Within r2SCAN+rVV10, Ac4GeTe3 [Cmmm] is found to have a D_calc of 7.67 g cm⁻³, an energy above the convex hull of competing phases of 4 meV/atom, a cohesive energy of the solid of 5.00 eV per atom and an electronic density of states at the Fermi level N(EF) of 0.39 per eV per atom.
Within PBEsol, AuZn15Sn16Sb32 [P-4] is found to have a net spin moment of 0.00 μB/atom.
Within r2SCAN+rVV10, CuMg2InSe4 [Cm] is found to have a cell volume per atom of 25.1 Å³/atom.
Ba₇SrCr₈F₄₀ [P1] was studied in r2SCAN+U, where its D_calc equals 4.77 g cm⁻³ and its energy above the convex hull of competing phases equals 2 meV/atom.
Within r2SCAN, Ba₂W₂N₅ [P2₁/c] is found to have a cell volume per atom of 18.6 Å³/atom.
The (110) surface of GaAlTeO₆ [P4₂nm] (against: GaAs) was studied in r2SCAN+rVV10, where its depth of the valence band maximum below the vacuum level in semilocal DFT equals 8.39 eV and its electron affinity Eea calculated with a semilocal XC functional equals 5.77 eV.
Within r2SCAN+rVV10, Zn2GaPN4 [Pmn21] is found to have a D_calc of 5.66 g cm⁻³, an energy above the convex hull of competing phases of 24 meV/atom and a cohesive energy of the solid of 4.28 eV per atom.
A neutral Fe vacancy in CaFeF5 [P21/c] was studied in r2SCAN+U, where its vacancy-induced Δμ_tot equals 4 μ_B.
Within r2SCAN+rVV10, K₂Ga₄O₇ [C2/c] is found to have a net spin moment of 0.00 μB/atom.
CuTaO₃ [Cmcm] was studied in HSE06, where its smallest vertical energy difference, up to 5 eV, between the electron band and the next band near the conduction band edge in HSE06 equals 0.15 eV.
Within QSGW, Y₃InO₆ [R3̄] is found to have a lowest direct quasiparticle bandgap at the QSGW level of 7.19 eV. In experiments on Y1.5In0.5O3 (alloy, Ia-3), the band gap is 4.7 eV (film, UV-vis transmission).
Within r2SCAN, the (101̄0) surface of NiAuBi₂ [P3̄m1] (spin-unpolarized) is found to have a surface energy per unit area of 0.57 J/m2.